First-principles data

Calculations on rhombohedral Cl₆Na₂Pd (R3̄, no. 148) with HSE06+D3(BJ) yield a calculated Eg (direct) of 2.910 eV and a directionally averaged hole effective mass (harmonic mean) of 1.144 m0.
Calculations on triclinic C₁₈H₁₀Cl₂ (P1̄, no. 2) (at 1 GPa) with HSE06+D3 yield a calculated Eg (direct) of 1.743 eV.
Calculations on tetragonal O₆PbSn₂Sr (I4̄2m, no. 121) (+3% biaxial strain in the (100) plane) with r²SCANh yield a calculated Eg (direct) of 3.140 eV and a median photon energy hν for optical transitions of 8.344 eV.
Calculations on tetragonal MgO₆Ta₂ (P4₂/mnm, no. 136) (-3% uniaxial strain along [110]) with BLYP yield a calculated Eg (direct) of 3.154 eV. Experimentally, MgO6Ta2 (P42/mnm) has an optical gap of 4.28 eV (at an unstated temperature, from the absorption edge in transmission, on a single crystal).
Calculations on tetragonal Al₄AsInP₄ (I4̄, no. 82) (on the lattice of GaAl4P4As) with HSE yield a calculated Eg (direct) of 2.748 eV.
With BEEF-vdW, we obtain for tetragonal CSi₁₃ (I4̄m2, no. 119) (remark: doubtful: the gap is so narrow that the bands may be crossed or inverted) a calculated Eg (direct) of 0.060 eV.
Calculations on monoclinic C₈H₈BrNO₂ (P2₁, no. 4) (+2.25% shear strain between [100] and [010]) with r²SCAN yield a calculated Eg (direct) of 2.825 eV.
Calculations on monoclinic BiLaRb₂Te₄ (P2/m, no. 10) (at 1 GPa) with HSE yield a calculated Eg (direct) of 2.247 eV and a directionally averaged hole effective mass (harmonic mean) of 0.552 m0.
With DSH, we obtain for triclinic C₁₆H₄F₁₀N₄ (P1̄, no. 2) (at 4 GPa) a calculated Eg (direct) of 4.791 eV.
With SCAN+rVV10, we obtain for monoclinic Cl₆MgZn₂ (C2/m, no. 12) a calculated Eg (direct) of 5.140 eV.
With optB86b-vdW, we obtain for CdGeO3 (R-3c) (on the lattice of ZnGeO3) a calculated Eg (direct) of 2.061 eV.
Calculations on cubic CoNbSi (F4̄3m, no. 216) (on the lattice of MoCoSi) with GGA-PBEsol yield a calculated Eg (direct) of 1.085 eV.
Calculations on orthorhombic O₂Si (P2₁2₁2₁, no. 19) (+0.5% biaxial strain in the (001) plane) with HSE yield a calculated Eg (direct) of 7.380 eV. In the lab, unstrained O2Si (P42/mnm) shows an optical gap of 8.75 eV (single crystal, 290 K, optical absorption threshold).
With GW (G₀W₀@HSE06), we obtain for orthorhombic InO₇Pb₂Y (Imma, no. 74) a calculated Eg (direct) of 1.643 eV.
Calculations on rhombohedral Al₂Cd₃S₅Se (R3, no. 146) (on the lattice of Zn3Al2S5Se) with r²SCANh yield a calculated Eg (direct) of 3.213 eV.
Calculations on tetragonal Hf₄InNi₄Sb₂Tl (I4̄, no. 82) with MN12-SX yield a calculated Eg (direct) of 0.535 eV.
Calculations on orthorhombic LaLu₂O₇Ta (Cmcm, no. 63) (+1.5% biaxial strain in the (001) plane, other dimensions held) with HSE yield a calculated Eg (direct) of 5.332 eV and a median photon energy hν for optical transitions of 10.34 eV.
Calculations on monoclinic Al₄As₈Ga₃In (C2, no. 5) (at 1.5 GPa) with r²SCANh yield a calculated Eg (direct) of 1.805 eV.
With r²SCAN, we obtain for tetragonal CuGaSe₄Sn (I4̄, no. 82) (+1% biaxial strain in the (001) plane) a calculated Eg (direct) of 0.805 eV.
With r²SCAN, we obtain for orthorhombic Ca₂GeSiSr₂ (Imma, no. 74) (+3% biaxial strain in the (001) plane, other dimensions held) a calculated Eg (direct) of 0.895 eV.
With BLYP+D3, we obtain for SrBi2O4 (C2/m) (-2% biaxial strain in the (100) plane) a calculated Eg (direct) of 2.951 eV.
With CAM-B3LYP, we obtain for orthorhombic NO₂SrTa (Ima2, no. 46) (-4.5% biaxial strain in the (001) plane, other dimensions held) a calculated Eg (direct) of 4.773 eV. Measurements on unstrained NO2SrTa (I4/mcm) find a band gap of 2.1 eV.
Calculations on cubic AgO₆ScSr₂ (Fm3̄m, no. 225) with QSGW yield a calculated Eg (direct) of 2.607 eV.
With r²SCANh, we obtain for orthorhombic LiO₃Ta (Pnma, no. 62) a calculated Eg (direct) of 3.921 eV. Experiment gives LiO3Ta (R3c) a smallest direct gap of 4.9 eV (298 K).